Simulation summary

Task: estimate the LDA result for Ag (elemental silver) (+1.5% biaxial strain in the (111) plane).
Answer: calculated band-gap energy 0.00 eV
Experimentally, unstrained Ag (Fm-3m) has a band gap of 0 eV (a metal, no gap).

Q: What does HSE06 give for SrAl2ZrO6 (R32)?
A: The calculated lowest direct band-gap energy E_dir is 5.164 eV.

Task: estimate the PET-OMat-S (machine-learned potential) result for MnAlSn (No. 129).
Answer: elastic stiffness coefficient c44 48.50 GPa, Poisson's ratio (Voigt–Reuss–Hill average) 0.230, polycrystalline longitudinal sound velocity 4.777 km s⁻¹, speed of sound (shear waves, polycrystal) 2.827 km s⁻¹ and Debye temperature from elastic wave velocities 359.1 K

Task: estimate the PBEsol result for Pb3NiO4 (R-3c).
Answer: max. atomic spin moment m_s 1.259 μ_B

Q: What does PBEsol give for RuCoNi₂ (No. 44) (+0.75% uniaxial strain along [001])?
A: The V/N is 11.3 A^3/atom.

Q: What does v2-sregTM give for Cr₂Cu₄Al₅In₃ (No. 5)?
A: The N(E) within ~0.4 eV of E_F is 0.401 states/eV per atom, the spin polarization near the Fermi level is -19.87 % and the max. atomic spin moment m_s is 2.912 μ_B.

Q: What does HSE06 give for MnCo3Pd (Imm2) (remark: doubtful: the cell isn't fully relaxed)?
A: The net spin moment is 1.98 Bohr magnetons per atom.

Task: estimate the r2SCAN+SOC result for HfTiRh₆ (No. 123) (-1.2% biaxial strain in the (001) plane).
Answer: N(E) within ~0.2 eV of E_F 0.851 states/eV per atom

Task: estimate the MS2 result for PtNi (No. 166).
Answer: N(E) within ~0.2 eV of E_F 0.407 states/eV per atom, mean Fermi speed 7.126 10⁵ m/s, spin polarization near the Fermi level -5.49 % and max. atomic spin moment m_s 1.098 μ_B
Experimentally, Ni0.5Pt0.5 (alloy, Fm-3m) has an ordered moment of 0.28 μB (for Ni, magnetic diffuse neutron scattering).

Q: What does r2SCAN give for Co₂AlSn₂ (No. 164)?
A: The N(E) within ~0.2 eV of E_F is 0.333 states/eV per atom.

Task: estimate the HSE06 result for LiLu₂OsO₆ (No. 14).
Answer: max. atomic spin moment m_s 2.178 μ_B

Q: What does PET-OMat-S (machine-learned potential) give for LaDyNi₄Ga₂ (No. 187) (remark: without LO-TO splitting)?
A: The highest Γ-point phonon frequency is 239 cm^-1.

Task: estimate the r2SCAN result for CuNiSbS₃ (No. 19) (-1% biaxial strain in the (001) plane).
Answer: a 4.851 Å, b-axis lattice constant 7.362 Å, unit-cell parameter c 12.43 Å, ρ 5.092 g/cm3, mean nearest-neighbour distance 2.272 Å and smallest first-neighbour distance of copper 2.254 Å
Measurements on CuNiSbS3 (P212121) find a = 4.9, b = 7.422, c = 12.508 Å (X-ray diffraction, on the paper's own axes). Measurements on unstrained CuNiSbS3 (lapieite, P212121) find a density of 4.966 g/cm³ (calculated from X-ray cell).

Task: estimate the r2SCAN-L result for Rb₂TcF₆ (No. 164) (remark: doubtful: the average over energy may be far from the value at the Fermi level itself, and can even change the other way).
Answer: N(E) within ~0.2 eV of E_F 1.792 states/eV per atom

Task: estimate the PBEsol result for Os2PO5 (I41/amd) (-2% uniaxial strain along [001]) (remark: doubtful).
Answer: strain energy E_s 2.041 meV per atom

Task: estimate the PBEsol result for CdSnSb₂ (No. 43).
Answer: V/N 34.3 A^3/atom

Q: What does PBEsol give for FeTi₂Te₄ (No. 12)?
A: The N(E) within ~0.2 eV of E_F is 0.705 states/eV per atom, the G_Hill is 53.79 GPa, the Young's modulus E in the Hill approximation is 133.4 GPa, the Poisson's ratio (Voigt–Reuss–Hill average) is 0.241, the polycrystalline longitudinal sound velocity is 4.594 km s⁻¹ and the speed of sound (shear waves, polycrystal) is 2.685 km s⁻¹.

Task: estimate the r2SCAN+rVV10 result for C₅H₄F₂OS₂ (No. 15) (+1.5% biaxial strain in the (100) plane).
Answer: V/N 12.8 A^3/atom

Q: What does PBEsol give for orthorhombic-I zirconium oxide (No. 61) (+4.5% shear strain between [010] and [001])?
A: The directionally averaged hole effective mass (harmonic mean) is 2.039 m_0, the strain energy E_s is 8.811 meV per atom and the shear stress σ_s is 5.566 GPa.

Q: What does PET-OMAD-S (machine-learned potential) give for Au₃Ni₄In₂ (No. 12) (+2% biaxial strain in the (001) plane, other dimensions held)?
A: The strain energy E_s is 12.32 meV per atom and the average in-plane normal stress (+ tensile, − compressive) is 6.430 GPa.

Q: What does PBEsol give for ZrMnPt₂ (No. 123) (on the lattice of ZrMnRh2)?
A: The mean nearest-neighbour distance is 2.722 Å and the mean bond length between the Pt site and its 12 nearest neighbours is 2.792 Å.

Q: What does BEEF-vdW give for Mg2ZnHgSe4 (Cm) (+2% uniaxial strain along [100])?
A: The calculated band-gap energy is 0.92 eV.

Q: What does r2SCAN+rVV10 give for Pb2NbN3 (C2/c)?
A: The calculated band-gap energy is 1.53 eV.

Task: estimate the MACE-MPA-0 (machine-learned potential) result for LaBi₂O₄I (No. 123).
Answer: G_Hill 26.21 GPa, Young's modulus E in the Hill approximation 69.46 GPa, elastic stiffness coefficient c11 141.2 GPa, elastic stiffness coefficient c12 74.47 GPa, elastic stiffness coefficient c13 33.44 GPa and elastic stiffness coefficient c33 77.06 GPa

Task: estimate the r2SCAN result for kesterite copper zinc tin sulfide.
Answer: V/N 19.8 A^3/atom
When it is measured, the volume is 20.02 Å³/atom (293 K, diffraction).

Q: What does r2SCAN give for Ti2NbAl9 (C2/m)?
A: The heat of formation is -0.46 eV/atom.

Q: What does r2SCAN give for K₃MnCl₅ (No. 140) (spins ferromagnetic)?
A: The max. atomic spin moment m_s is 4.374 μ_B.

Task: estimate the HSE06 result for Pd₆NiBi (No. 123).
Answer: calculated band-gap energy 0.00 eV

Q: What does r2SCAN give for InGa₃AsSb₃ (No. 156) (on the lattice of InGa3PSb3)?
A: The reflectance (589 nm) is 39.03 %, the index of refraction at 589 nm is 4.230, the optical constant k at λ = 589 nm is 0.631, the index of refraction at 193 nm is 0.998 and the optical constant k at λ = 193 nm is 2.392.

Task: estimate the HSE06 result for YLuAu6 (Pmm2) (+1.5% uniaxial strain along [001]).
Answer: calculated band-gap energy 0.00 eV

Task: estimate the PET-MAD-S 1.6 (machine-learned potential) result for LiZnIn₂ (No. 166) (remark: without LO-TO splitting).
Answer: highest Γ-point phonon frequency 339 cm^-1

Q: What does PBEsol give for MnCoGe (No. 194) (-0.75% uniaxial strain along [11-20])?
A: The V/N is 11.7 A^3/atom.